Simulation summary

Calculations on CsK2InBr4 (space group I4/mmm) with DD-RSH-CAM yield a theoretical band gap of 4.56 eV.

With DFT-PBEsol, we obtain for Hf4Co2Cu (space group R-3m) a formation enthalpy of -0.19 eV per atom.

With DFT-PBEsol, we obtain for Fe4PtPdNi2 (space group Cmmm) (at 10 gigapascals) a lattice parameter a of 5.126 Å, a lattice parameter b of 10.17 Å, a c of 3.558 Å, a D_calc of 11.51 g/cc, a mean NN distance of 2.441 Å and a min. Pt–1NN distance of 2.543 Å.

With DFT-PBEsol, we obtain for In5GaP3Sb3 (space group P3m1) ([0001] axis strained uniaxially by +2.4%) an E_strained − E_unstrained of 4.546 meV per atom and a uniaxial stress (tension positive) of 2.130 GPa.

With DFT-PBEsol, we obtain for In2Al5P5N2 (space group R3m) a formation enthalpy of -0.40 eV per atom.

With mBEEF, we obtain for CaIn2Sb (space group P4/mmm) (at 3 gigapascals) (remark: doubtful) a mean Fermi speed of 7.734 10⁵ m/s.

With DFT-PBEsol, we obtain for Pb2GeO4 (space group I4/mmm) an energy at which optical absorption first reaches 10 per micrometre of 2.680 eV, a spectral reflectance at 589 nm of 26.47 %, a n(589 nm) of 3.119, an extinction coefficient at 589 nm of 0.003, a n(193 nm) of 2.240 and an extinction coefficient at 193 nm of 2.048.

With DFT-PBEsol, we obtain for TiCr2NbO8 (space group C222) (at 1.5 gigapascals) an atomic volume of 11.2 Å³/atom.

With DFT-PBEsol, we obtain for ZrMnPt2 (space group Pmmm) ((001)-plane biaxial strain: +0.5%) (remark: not the ground state) a lattice parameter a of 3.901 Å, a lattice parameter b of 3.983 Å, a c of 3.992 Å, a D_calc of 14.36 g/cc, a mean NN distance of 2.787 Å and a min. Zr–1NN distance of 2.787 Å.

Calculations on RuWO4 (space group Cmmm) with WC yield a DOS within ~0.2 eV of EF of 0.472 states/eV per atom.

Calculations on ordered CdS0.5Se0.25Te0.25 (space group P3m1) with DFT-PBEsol yield a formation enthalpy of -0.51 eV per atom.

With GFN1-xTB (tight binding), we obtain for PtNi2Si4 (space group R-3m) an atomic volume of 15.3 Å³/atom.

Calculations on AgTaO3 (space group C2/m) (at 1.5 gigapascals) with HSE06+BSE yield an EB of the lowest-lying direct exciton of 0.572 eV and a real part of the complex refractive index at 589 nm with excitonic effects of 2.268.

Calculations on LaMnSb2 (space group P4/nmm) with DFT-HSE06 (remark: doubtful: it includes the strain energy of another functional's geometry) yield a formation enthalpy of -0.81 eV per atom.

Calculations on CaMgNiGa2 (space group P4/mmm) (at 1.5 gigapascals) with DFT-HSE06 yield a theoretical band gap of 0.00 eV.

Calculations on Zr2CdC (space group P63/mmc) with DFT-HSE06 yield a lowest ω_opt(Γ) (< 0 if imaginary) of 36.54 cm-1.

With DFT-HSE06, we obtain for In3Ga3AsP5 (space group Pm) (remark: doubtful) an effective mass of electrons of 0.12 m_e.

Calculations on LaZr2Ge (space group Cmcm) with MACE-MPA-0 (machine-learned potential) yield a lowest ω_opt(Γ) (< 0 if imaginary) of 53.74 cm-1.

Calculations on Fe5Co4Pt (space group P4/mmm) with MACE-MPA-0 (machine-learned potential) yield a VRH shear modulus G of 81.46 GPa, a Hill Young's modulus EH of 215.9 GPa, an elastic stiffness constant C11 of 278.6 GPa, an elastic stiffness constant C12 of 142.2 GPa, an elastic stiffness constant C13 of 190.1 GPa and an elastic stiffness constant C33 of 254.1 GPa.

Calculations on Pd6MnNiS8 (space group P2/m) (uniaxial [100] strain of +1%, laterally clamped) with DFT-PBEsol yield a DOS within ~0.4 eV of EF of 0.296 states/eV per atom, an electron spin polarization in an energy window around EF of -31.46 %, a highest spin moment of any atom of 3.548 μ_B, an E_strained − E_unstrained of 0.793 meV per atom and a uniaxial stress (tension positive) of 1.632 GPa.

With HSE06+D3, we obtain for Zr2TiS4Se2 (space group P3m1) a lattice parameter a of 3.618 Å, a c of 18.14 Å, a D_calc of 4.170 g/cc, a mean NN distance of 2.539 Å, a min. Se–1NN distance of 2.664 Å and a longest Se–X distance (X = first-shell neighbor) of 2.664 Å.

With DFT-PBEsol, we obtain for Co2NiAl5 (space group R-3m) (at 4.5 gigapascals) a theoretical band gap of 0.00 eV.

With PET-MAD-S 1.6 (machine-learned potential), we obtain for Li2RaSiSe4 (space group I-42m) an atomic volume of 26.7 Å³/atom.

With PET-OMAD-S (machine-learned potential), we obtain for SnPd3Te2Se6 (space group P1) a bulk modulus of 56 GPa.

Calculations on ordered Hf0.5Ti0.5S2 (space group I-4) with B3PW91 yield a theoretical band gap of 2.86 eV.

With SCAN, we obtain for BaAg2SiSe2Te2 (space group Fmm2) a theoretical smallest direct gap of 0.963 eV.

With DFT-r2SCAN, we obtain for ordered GaP0.6As0.4 (space group C2) a lattice parameter a of 12.37 Å, a lattice parameter b of 5.537 Å, a c of 8.750 Å, a D_calc of 4.632 g/cc, a mean NN distance of 2.379 Å and a cell angle beta (conventional cell) of 135.0 deg.

Calculations on RuAl5 (space group P-3m1) with WC yield a DOS within ~0.2 eV of EF of 0.462 states/eV per atom.

Calculations on α-Fe2O3 (space group R-3c) with PBEsol+SOC yield a theoretical band gap of 0.00 eV. When it is measured, the band gap is 2.2 eV (α, pure).

With DFT-r2SCAN, we obtain for VO (space group P-62m) (keeping the TiO lattice) (remark: doubtful) a mean NN distance of 2.004 Å and an average distance from the V site to the atoms in its nearest-neighbour shell of 2.070 Å.

Calculations on IrSi (space group P21/c) (-2.4% biaxial strain in the (001) plane) with DFT-HSE06 yield an atomic volume of 13.3 Å³/atom. In experiments on unstrained IrSi (Pnma), the volume is 13.99 Å³/atom (diffraction).

With DFT-PBEsol, we obtain for Ag2Cu4Al (space group R3m) an atomic volume of 13.6 Å³/atom.